- PtIrYSi2(100) (space group P4/nmm), 6.1 Å film: DFT-r2SCAN mean NN distance 2.508 Å, geometric slab thickness excluding atomic radii 4.324 Å, shortest nearest-neighbor distance 2.342 Å
- FeAl (space group Imma), (001) surface, 16.3 Å film: DFT-HSE06 calculated energy band gap 0.0 eV; vs experiment: bulk FeAl (Pm-3m): band gap 0 eV (metallic, no gap)